Calculated properties

crystal, space group, case, experimental value, method, remark, result
MnCuMg14O16, "P4/mmm, No. 123", -, -, r²SCAN, -, maximum spin magnetic moment on a single atom 3.862 μB
NiKNaF4, "I4mm, No. 107", (001) plane strained biaxially by -1.2%, -, GGA-PBEsol, -, maximum spin magnetic moment on a single atom 1.691 μB; strain energy Es 2.071 meV per atom; half-trace of the in-plane stress tensor (compression negative) -1.619 GPa
IrFe, "R-3m, No. 166", (0001) plane strained biaxially by -1.5%, -, GGA-PBE, -, maximum spin magnetic moment on a single atom 2.535 μB
CoVS2Br2, -, sheet, -, GGA-PBE, -, maximum spin magnetic moment on a single atom 1.607 μB
VAuF6, "P42/mcm, No. 132", -, -, r²SCAN, -, maximum spin magnetic moment on a single atom 0.000 μB
CaMnN2, P63/mmc, +0.5% biaxial strain in the (11-20) plane, -, GGA-PBE, -, maximum spin magnetic moment on a single atom 2.850 μB; strain energy Es 0.534 meV per atom; half-trace of the in-plane stress tensor (compression negative) 1.830 GPa
TiZnMnO4, "P4122, No. 91", -, -, PBE+U, -, maximum spin magnetic moment on a single atom 4.570 μB
BiCr2Ca5O10, "I4/mmm, No. 139", -, -, PBE+U, -, maximum spin magnetic moment on a single atom 2.450 μB
Cr3LiO8, "Pnnm, No. 58", -1% [001] uniaxial strain, -, GGA-PBEsol, not the ground state, maximum spin magnetic moment on a single atom 2.081 μB; strain energy Es 0.571 meV per atom; stress along the uniaxial loading direction (positive for tension) -1.695 GPa
V2Ni21C6, Fm-3m, -, -, GGA-PBE, -, maximum spin magnetic moment on a single atom 0.000 μB
MnCs4As2Cl12, "R-3m, No. 166", "uniaxial ε_[1-100] = +1.5%, ε⊥ = 0", -, GGA-PBE, -, maximum spin magnetic moment on a single atom 4.663 μB
MnBr2 (manganese bromide), "C2/m, No. 12", under 1.5 GPa, "MnBr2 (CdI2 type, P-3m1) at ambient pressure: ordered moment = 5 μB (for Mn)", WC, -, maximum spin magnetic moment on a single atom 4.261 μB
α-VSO5, P4/n, spins alternating (100) planes, -, r²SCAN+rVV10, -, maximum spin magnetic moment on a single atom 1.048 μB
Y6FeCo2Ni15, R3m, -, -, GGA-PBE, -, maximum spin magnetic moment on a single atom 2.260 μB
NaLaMn2O6, P4/mmm, -, -, GGA-PBEsol, not the ground state, maximum spin magnetic moment on a single atom 2.627 μB
Al2FeLa3O9, "P4/mmm, No. 123", under 4 GPa, -, GGA-PBE, "doubtful: the k-mesh, or the interpolation on it, may be too coarse", maximum spin magnetic moment on a single atom 2.205 μB
VBi2NiO6, "R3, No. 146", -, -, PBE+U, -, maximum spin magnetic moment on a single atom 1.780 μB
Mg2Mn4S5Se, P3m1, -, -, MS2, -, maximum spin magnetic moment on a single atom 4.454 μB
KCrF3 (potassium chromium trifluoride), "I4/mcm, No. 140", -, "KCrF3 (C2/m): ordered moment = 3.34 μB (for Cr, at 10 K, by neutron diffraction, on a polycrystal)", GGA-PBEsol, -, maximum spin magnetic moment on a single atom 3.177 μB
CrCaCl5, "C2/c, No. 15", using the CaTiCl5 cell parameters, -, GGA-PBEsol, -, maximum spin magnetic moment on a single atom 2.602 μB
VBr3, -, "sheet, +1.5% biaxial strain in its plane", -, HSE, -, maximum spin magnetic moment on a single atom 1.912 μB
VSi3C4, "P3m1, No. 156", using the ZrSi3C4 cell parameters, -, DFT-LDA, -, maximum spin magnetic moment on a single atom 0.443 μB
Co3SSe2, "P4/nmm, No. 129", using the Fe3SSe2 cell parameters, -, DFT-LDA, -, maximum spin magnetic moment on a single atom 0.000 μB
Ni2Fe3, "C2/m, No. 12", (100) plane strained biaxially by +2.4%, "unstrained Fe0.6Ni0.4 (alloy, Fm-3m): ordered moment = 2.44 μB (polycrystal, for Fe, 298 K, disordered, neutron scattering)", GGA-PBEsol, -, maximum spin magnetic moment on a single atom 2.539 μB; half-trace of the in-plane stress tensor (compression negative) 5.029 GPa
PaCl4, I41/amd, on the lattice of PaBr4, -, r²SCAN, -, maximum spin magnetic moment on a single atom 0.951 μB
corundum-type chromium(III) oxide, -, under 10 GPa, "Cr2O3 (R-3c) at ambient pressure: ordered moment = 2.76 μB (for Cr, extrapolated to 0 K)", GGA-PBE, -, maximum spin magnetic moment on a single atom 2.565 μB
hexagonal neodymium phosphate, -, -, -, PBE0, -, maximum spin magnetic moment on a single atom 2.830 μB
Li4Cr3Ni3O12, F222, -, -, PBE+U, -, maximum spin magnetic moment on a single atom 2.740 μB
MnLa2Ba2O6, "I4/mmm, No. 139", -, -, PW91, -, maximum spin magnetic moment on a single atom 3.658 μB
FeKSe2O8, "P321, No. 150", -, -, PBE+U, -, maximum spin magnetic moment on a single atom 4.340 μB
Mn4Ca5O12, "P-62m, No. 189", -, -, r²SCAN, -, maximum spin magnetic moment on a single atom 4.420 μB
CdCl2-type nickel(II) chloride, -, (0001) plane strained biaxially by -1%, unstrained NiCl2 (R-3m): ordered moment = 2.11 μB (for Ni), DFT-LDA, -, maximum spin magnetic moment on a single atom 1.403 μB; strain energy Es 1.565 meV per atom; half-trace of the in-plane stress tensor (compression negative) -1.428 GPa